DFT results

DFT (r2SCAN) gives ZnPdDy (P6̄2m) an average volume per atom of 19.2 Å^3/atom. hybrid DFT (HSE06) predicts that orthorhombic Cu₈SiS₆ has an average volume per atom of 15.8 Å^3/atom. DFT (r2SCAN) predicts that AlCo₄Mn₃ (I4/mmm) has an average volume per atom of 11.4 Å^3/atom. DFT (r2SCAN) gives Pd₂Co₁₄Si₁₆C (P1) (spin polarisation off) an average volume per atom of 11.8 Å^3/atom. r²SCAN+rVV10 predicts that La₂I₂Cl (R3̄m) has an average volume per atom of 33.9 Å^3/atom. r²SCAN+rVV10 gives MnGa2 (P4/mmm) an average volume per atom of 16.1 Å^3/atom. DFT (r2SCAN) predicts that Co₆UGe₆ (P6/mmm) has an average volume per atom of 13.4 Å^3/atom. DFT (r2SCAN) gives GaDy (Cmcm) an average volume per atom of 23.6 Å^3/atom. Measurements on GaDy (Cmcm) find a volume of 24.02 Å³/atom (diffraction). r²SCAN+U predicts that Mn₄OF₆ (P4₂/nmc) has an average volume per atom of 12.0 Å^3/atom. r²SCAN+U predicts that CuSrF₄ (I4/mcm) has an average volume per atom of 14.1 Å^3/atom. As measured, it has a volume of 14.16 Å³/atom (diffraction). r²SCAN+rVV10 predicts that anti-CdCl2-type Y₂C has an average volume per atom of 22.9 Å^3/atom. Measurements on it find a volume of 22.71 Å³/atom (diffraction). DFT-PBEsol predicts that Ti₂SiN (P6₃/mmc) has an average volume per atom of 12.0 Å^3/atom. DFT (r2SCAN) gives Mo₂Ta (Fmmm) an average volume per atom of 16.3 Å^3/atom. r²SCAN+rVV10 gives SnSeS (P2₁/c) an average volume per atom of 29.3 Å^3/atom. DFT (r2SCAN) predicts that Rh₃Ce₇ (P6₃mc) has an average volume per atom of 26.9 Å^3/atom. DFT (r2SCAN) gives Au₆Tl₄Se₅ (P31m) an average volume per atom of 29.2 Å^3/atom.